Simulation summary

Within HSE06+D3, triclinic As16S17 [P1, no. 1] is found to have an E_form of -0.1 eV atom⁻¹.
ClF5 [Cmc21] was studied in derived from diffusion Monte Carlo on cohesion (with LDA's fixed nodes) and from the RPA on formation and cohesion (on r2SCAN's orbitals), where its amount by which the random phase approximation underestimates the cohesive energy equals 0.14 eV atom⁻¹.
ZrMn4Ni15 [P4/mmm] was studied in r2SCAN, where its G-modulus equals 95 GPa and its elastic modulus (E) equals 244 GPa.
orthorhombic lanthanum yttrium oxide was studied in derived from the RPA on formation and cohesion (on r2SCAN's orbitals), where its RPA formation energy per O atom equals -6.25 eV.
orthorhombic YMnFeO5 [Pbam, no. 55] (transition: Curie) was studied in HSE06 fit to orders, where its MFA Curie temperature from a fit to magnetic orderings calculated with HSE06 equals 203 K, its HSE06 Weiss constant from a fit to ordered spin states equals -143 K, its magnon bandwidth from HSE06 energy mapping equals 46 meV and its spin-wave stiffness D from HSE06 energy mapping equals 63 meV Å².
Within r2SCAN, the tetragonal Ca5Si3F(100) surface [I4/mcm, no. 140] is found to have an E_surf of 0.9 J/m².
the tetragonal Li2BaSiTe4(211) surface [I-42m, no. 121] was studied in r2SCAN, where its E_surf equals 0.4 J/m².
Within r2SCAN, trigonal Hf2CoCuSn2 [P3m1, no. 156] is found to have an E_form of -0.4 eV atom⁻¹.
tetragonal BeZnSi2P4 [I-4, no. 82] was studied in HSE06, where its calculated bandgap energy equals 2.0 eV.
Within r2SCAN, orthorhombic ZrTi2S [Cmc2_1, no. 36] is found to have a magnetization M of 0.0 Bohr magnetons per atom.
Within PBEsol+DMFT at 600 K, trigonal Ti3VGa2N2 [P3m1, no. 156] is found to have a magnetic-ion character at the poorer band edge in DMFT, set to 0 if gapless or if a wide band determines the gap of 0.00 %.
KSbO3 [R-3] was studied in HSE06, where its calculated bandgap energy equals 4.6 eV.
Zn3(BO3)2 [C2/c] was studied in an optimally tuned hybrid (PBE-based), where its SR exact-exchange weight from optimal tuning equals 33.4 % and its position variance ⟨r²⟩ − ⟨r⟩² of the tuning Wannier function equals 0.86 Å².
Within r2SCAN, the (021) surface of BaZr2F10 [C2/c] (remark: perhaps lowered by a distortion) is found to have an E_surf of 0.4 J/m².
Within derived from diffusion Monte Carlo on cohesion (with LDA's fixed nodes) and from the RPA on formation and cohesion (on r2SCAN's orbitals), Ca4AsBr5 [C2/m] is found to have an amount by which the random phase approximation underestimates the cohesive energy of 0.31 eV atom⁻¹.
CeFeCo [Imma] was studied in r2SCAN, where its B0 equals 98 GPa.
monoclinic Na2BaCuV2O8 [C2/c, no. 15] was studied in r2SCAN, where its maximum local magnetic moment equals 0.68 Bohr magnetons, its saturation magnetization equals 0.00 T and its magnetic energy difference ΔE = E_other − EFM (lowest-energy other order) equals -1 meV per magnetic atom.
the rhombohedral Fe6Zn(0001) surface [R-3m, no. 166] was studied in r2SCAN, where its E_surf equals 2.2 J/m².
Within G0W0 with the Bethe-Salpeter equation (from r2SCAN), triclinic Al11O15N [P1, no. 1] is found to have a calculated G0W0+BSE optical gap of 6.89 eV and a calculated exciton binding energy included in the optical gap of 0.54 eV.
PbRuF6 [P-1] was studied in r2SCAN (remark: the magnetic order is undecided), where its maximum local magnetic moment equals 1.17 Bohr magnetons, its saturation magnetization equals 0.19 T and its magnetic energy difference ΔE = E_other − EFM (lowest-energy other order) equals 0.0 meV per magnetic atom.
monoclinic aluminum oxide [Cc, no. 9] was studied in r2SCAN, where its density equals 2.68 g cm⁻³, its signed distance to the hull of all other phases (positive above) equals 197 meV per atom and its E_coh per atom equals 6.25 eV atom⁻¹. In experiments on Al2O3 (phase not stated), the density is 3.97 g/cm³ (fibre) and the cohesive energy is 3076 kJ/mol (298.15 K, enthalpy of atomisation at 298 K).
Within HSE06, orthorhombic iron dititanate [Cmcm, no. 63] is found to have a maximum local magnetic moment of 3.41 Bohr magnetons, a saturation magnetization of 0.00 T and a magnetic energy difference ΔE = E_other − EFM (lowest-energy other order) of -15 meV per magnetic atom.
rhombohedral CaZrN2 [R-3m, no. 166] was studied in r2SCAN, where its magnetization M equals 0.0 Bohr magnetons per atom.
Within r2SCAN, CaPtIn2 [Cmcm] is found to have a magnetization M of 0.0 Bohr magnetons per atom.
the monoclinic Cu13Ga2(51-2) surface [C2/m, no. 12] was studied in r2SCAN, where its E_surf equals 1.4 J/m².
tetragonal Ag2InGaTe4 [I-4, no. 82] was studied in GW (G0W0@HSE06), where its calculated bandgap energy equals 1.3 eV. As measured, AgGa0.5In0.5Te2 (alloy, I-42d) has a band gap of 1.16 eV (film, 295 K, optical absorption edge).
the orthorhombic Nb4BeC2(001) surface [Cmcm, no. 63] was studied in r2SCAN, where its E_surf equals 2.8 J/m².
Within HSE06, hexagonal FeInO3 is found to have a Young's modulus calculated with HSE06 of 205 GPa, an elastic shear modulus μ at the HSE06 level of 77 GPa, a K_HSE06 of 191 GPa and a specific modulus of 33.1 GPa cm³/g.
chalcopyrite magnesium germanium phosphide was studied in r2SCAN+rVV10, where its magnetization M equals 0.0 Bohr magnetons per atom.
Within r2SCAN, the monoclinic Zr5TiN6(131) surface [C2/m, no. 12] is found to have a workfunction of 2.2 eV.
Within HSE06, orthorhombic Sc2TeS2 [Immm, no. 71] is found to have a calculated minimum direct band gap of 2.13 eV.
orthorhombic potassium ferrate(V) [Pnma, no. 62] was studied in r2SCAN+U, where its E_form equals -1.5 eV atom⁻¹.